{"formula": "clausthalite (PbSe)", "case": "chlorine incorporated on the selenium sublattice (Cl_Se), on 1 of 16 sublattice sites", "xc": "PBE", "substitution energy [eV]": -0.2}
{"formula": "Na3Li3CdBr8 (sodium lithium cadmium bromide)", "sg": "#12", "xc": "PBEsol", "Na–neighbour distance averaged over the 6 closest atoms [angstrom]": 2.879, "Li–neighbour distance averaged over the 6 closest atoms [angstrom]": 2.821}
{"formula": "(111) fcc Rh surface", "case": "t_film = 8.8 Å", "xc": "PBEsol", "D(E) averaged from about 0.2 eV below to about 0.2 eV above E_F [states/eV per atom]": 1.609}
{"formula": "HfSeS", "sg": "C2/m", "xc": "PET-MAD-S 1.6+D3(BJ) (machine-learned potential)", "atomic volume [Å³/atom]": 24}
{"formula": "CaAl2Si2-type BaCd2As2", "xc": "r²SCAN", "a-axis lattice constant [angstrom]": 4.546, "lattice parameter c [angstrom]": 7.738, "crystallographic density D_x [g/cm3]": 6.138, "average nearest-neighbor distance [angstrom]": 2.866, "minimum atomic pair distance r_min [angstrom]": 2.751, "observed": "a = 4.516 Å (powder, Guinier X-ray diffraction)"}
{"formula": "(110) CSi2 surface", "sg": "#74", "case": "t_film = 7.6 Å", "xc": "PBEsol", "D(E) averaged from about 0.2 eV below to about 0.2 eV above E_F [states/eV per atom]": 0.202}
{"formula": "LaH2", "case": "(111) film, about 10 Å thick, with N for the outermost H", "xc": "PBEsol", "work function Φ [eV]": 4.1}
{"formula": "AlSc4N5 (aluminum scandium nitride)", "sg": "#87", "case": "oxygen incorporated on the nitrogen sublattice (O_N) (next to 2 Al and 4 Sc), on 1 of 15 sublattice sites", "xc": "PBE", "remark": "doubtful: it includes the strain energy of another functional's geometry", "substitution energy [eV]": -3.1}
{"formula": "rhombohedral graphite (C)", "sg": "R-3m", "case": "sheet, 2 layers", "xc": "HSE06", "calculated energy band gap [eV]": 0.0, "observed": "C (graphene): band gap 0.5 eV (monolayer, film, epitaxial layer periodically bonded to SiC substrate, grown at 1360 C; not free-standing graphene, angle-resolved photoemission)"}
{"formula": "CdMgO2 (cadmium magnesium oxide)", "sg": "#156", "case": "copper incorporated on the magnesium sublattice (Cu_Mg), on 1 of 9 sublattice sites", "xc": "PBE", "total spin magnetic moment of the cell [μB]": 0.999, "largest atomic spin magnetic moment [μB]": 0.582}
{"formula": "Sr2PdO3 (strontium palladium oxide)", "sg": "#71", "case": "(001) surface, t_film = 12.7 Å", "xc": "r²SCAN", "surface energy σ [J m⁻²]": 0.7}
{"formula": "alpha-quartz SiO2", "sg": "P3121", "case": "(0001) surface, 9.1 Å film", "xc": "HSE06+D3(BJ)", "calculated minimum direct energy gap [eV]": 5.535, "observed": "bulk SiO2 (P42/mnm): optical gap 8.75 eV (single crystal, 290 K, optical absorption threshold)"}